{"formula": "BiSeBr", "sg": "P21/m", "xc": "HSE06+D3", "mean atomic volume [Å³ per atom]": 32.8}
{"formula": "MgAg₂SiSe₄", "sg": "I-4", "xc": "DFT-HSE06", "mean atomic volume [Å³ per atom]": 25.3}
{"formula": "MgGaPO", "sg": "Pca21", "xc": "DFT-PBEsol", "mean atomic volume [Å³ per atom]": 15.9}
{"formula": "La₂ZrN₃", "sg": "P-3m1", "xc": "r²SCAN+SOC", "mean atomic volume [Å³ per atom]": 15.8}
{"formula": "CaPtAs", "sg": "P-6m2", "xc": "PBEsol+SOC", "mean atomic volume [Å³ per atom]": 20.8}
{"formula": "cubic diamond (carbon)", "case": "(110) biaxial strain, ε = -3%", "expt.": "unstrained C (Fd-3m): volume 5.67 Å³/atom (293 K, diffraction)", "xc": "GFN1-xTB (tight binding)", "mean atomic volume [Å³ per atom]": 5.3}
{"formula": "NbC", "sg": "Amm2", "expt.": "NbC (Fm-3m): volume 11.16 Å³/atom (diffraction)", "xc": "DFT-r2SCAN", "mean atomic volume [Å³ per atom]": 11.6}
{"formula": "gallium monoselenide", "sg": "Pnnm", "expt.": "GaSe (P63/mmc): volume 24.13 Å³/atom (diffraction)", "xc": "PET-OMat-S (machine-learned potential)", "mean atomic volume [Å³ per atom]": 27.4}